Compound  Symmetry  Case  Method  Remark  Highest zone-center phonon [cm-1]  measured
BN  Fmm2  -1.2% biaxial strain in the (010) plane  optB88-vdW  without LO-TO splitting  1443  unstrained BN (hexagonal, P63/mmc): highest zone-centre phonon = 1370 cm⁻¹ (Lorentz oscillator parameters from literature infrared data)
rock-salt InN  Fm-3m  -  LAK  without LO-TO splitting  254  InN (F-43m): highest zone-centre phonon = 457 cm⁻¹ (film, Raman scattering)
trigonal Ti₂HfSr₃O₉  P-3m1  (0001) plane strained biaxially by +3%  GGA-PBEsol  without LO-TO splitting  802  -
trigonal ordered In₀.₇₅Ga₀.₂₅Se  P3m1  -  PET-MAD-S 1.6+D3(BJ) (machine-learned potential)  without LO-TO splitting  262  -
rhombohedral ordered Sc₀.₈In₀.₂N  R-3m  -  PET-MAD-S 1.6 (machine-learned potential)  without LO-TO splitting  667  -
In5P4As  Cm  -  PET-OMAD-S (machine-learned potential)  without LO-TO splitting  332  -
zinc-blende Si₀.₅Ge₀.₅  F-43m  (001) plane strained biaxially by +1%  MACE-MPA-0 (machine-learned potential)  without LO-TO splitting  310  Si0.5Ge0.5 (diamond-type random alloy, Fd-3m): highest zone-centre phonon = 490 cm⁻¹ (film, 300 K, Raman scattering)
alpha-quartz SiO2  P3121  -  non-SCC DFTB (tight binding)  without LO-TO splitting  1178  highest zone-centre phonon = 1157 cm⁻¹ (1.5 K, infrared reflectivity fit)
IrCoSi4  P4/mmm  -  SevenNet-l3i5 (machine-learned potential)  doubtful: it relaxed to a cell whose proportions differ from the given one's by over 8%; without LO-TO splitting  385  -
SnSiGe2  I-42d  +2% uniaxial strain along [001], other dimensions held  PET-MAD-S 1.6 (machine-learned potential)  without LO-TO splitting  372  -
vacancy-ordered double perovskite SnCs₂I₆  -  -  r²SCAN  without LO-TO splitting  158  -
hexagonal Be₃Na₂S₄  P-6m2  (0001) in-plane biaxial strain of +2.4%, no out-of-plane cell relaxation  GGA-PBEsol  without LO-TO splitting  683  -
cubic ordered CdTe₀.₂₅Se₀.₇₅  P-43m  -  PET-OMAD-S (machine-learned potential)  without LO-TO splitting  177  -
ZrSnGe2O8  P2/m  -  SevenNet-0 (machine-learned potential)  without LO-TO splitting  756  -
NiCuSn2  Pnnm  -  WC  without LO-TO splitting  262  -
PbMoCSn  Pmm2  -  PET-OMAD-S (machine-learned potential)  without LO-TO splitting  634  -
monoclinic ordered Mg₀.₂₅Cd₀.₂₅Zn₀.₅O  Pm  -  MACE-MPA-0 (machine-learned potential)  without LO-TO splitting  526  -
rock-salt SrSe  Fm-3m  -  GGA-PBE  without LO-TO splitting  127  zone-centre TO phonon = 141 cm⁻¹
cubic GaN  -  (001) plane strained biaxially by +2.4%  GGA-PBEsol  without LO-TO splitting  520  unstrained GaN (F-43m): highest zone-centre phonon = 552 cm⁻¹
hexagonal CuTi  P6₃/mmc  -  GGA-PBEsol  without LO-TO splitting  333  -
Li2SbNbO6  R-3  +1.5% uniaxial strain along [0001], other dimensions held  GGA-PBE  without LO-TO splitting  764  -
tetragonal SnPbSr₂F₈  P4mm  -  SevenNet-l3i5+D3(BJ) (machine-learned potential)  without LO-TO splitting  450  -
orthorhombic SnPbSbF  Amm2  -  DFT-LDA  doubtful; without LO-TO splitting  134  -
tetragonal In₃SbP₂  I-4m2  (110) plane strained biaxially by -1%  r²SCAN  without LO-TO splitting  305  In3SbP2 (alloy, F-43m): highest zone-centre phonon = 295 cm⁻¹ (film, room-temperature Raman scattering)
tetragonal ordered InP₀.₅As₀.₅  P-4m2  uniaxially strained by +2.25% along [001], zero transverse strain  GGA-PBEsol  without LO-TO splitting  284  -
orthorhombic MgCl₂  Pnnm  -  GGA-PBEsol  without LO-TO splitting  317  -
rhombohedral ordered HgSe₀.₅Te₀.₅  R3m  -  GGA-PBE  without LO-TO splitting  149  -
rhombohedral Co₉WTa₂  R3m  -  PET-OMat-S (machine-learned potential)  without LO-TO splitting  287  -
tetragonal NbScO₄  P-4m2  -  GGA-PBE  without LO-TO splitting  636  -
rock-salt VO  Fm-3m  -  r²SCAN  without LO-TO splitting  312  -
rock-salt VC  Fm-3m  -0.8% biaxial strain in the (001) plane  GGA-PBEsol  without LO-TO splitting  594  -
CuAu-ordered GaSb₀.₅As₀.₅  -  (110) plane strained biaxially by +1.6%  MACE-MPA-0 (machine-learned potential)  without LO-TO splitting  222  -